| Crystal | Symmetry | Functional | Electrical resistivity at 300 K [μΩ·cm] | experimental value |
|---|---|---|---|---|
| Ca2MgPt3 | R-3m | DFT (PBEsol) | 13.1 | - |
| Os2TiAl | Fm-3m | r2SCAN meta-GGA | 16.6 | - |
| B2 PdCu | - | r2SCAN meta-GGA | 3.7 | resistivity = 5.48 μΩ cm (polycrystal, 295 K, resistometry) |
| copper(II) sulfide | Amm2 | DFT (PBEsol) | 31.5 | - |
| RhBe | Pm-3m | r2SCAN meta-GGA | 6.0 | - |
| copper cobalt sulfide | Fd-3m | DFT (PBEsol) | 145.0 | resistivity = 400 μΩ cm (spinel, 300 K, p-type metal) |
| La2PdPtP2 | P-6m2 | DFT (PBEsol) | 49.7 | - |
| SrRh3B2 | P6/mmm | r2SCAN meta-GGA | 12.2 | - |
| rock-salt ScSb | Fm-3m | r2SCAN meta-GGA | 16.8 | - |
| TiZnAl2 | P4/mmm | DFT (PBEsol) | 6.7 | - |
| Y3SnC | Pm-3m | r2SCAN meta-GGA | 33.6 | - |
| NaPb3 | Pm-3m | r2SCAN meta-GGA | 29.2 | - |
| TiGa3 | I4/mmm | r2SCAN meta-GGA | 12.9 | - |
| KPtP | P213 | r2SCAN meta-GGA | 37.4 | - |
| SrAg2As2 | I4/mmm | DFT (PBEsol) | 76.8 | - |
| Zr5Pb3Te | P63/mcm | r2SCAN meta-GGA | 63.6 | - |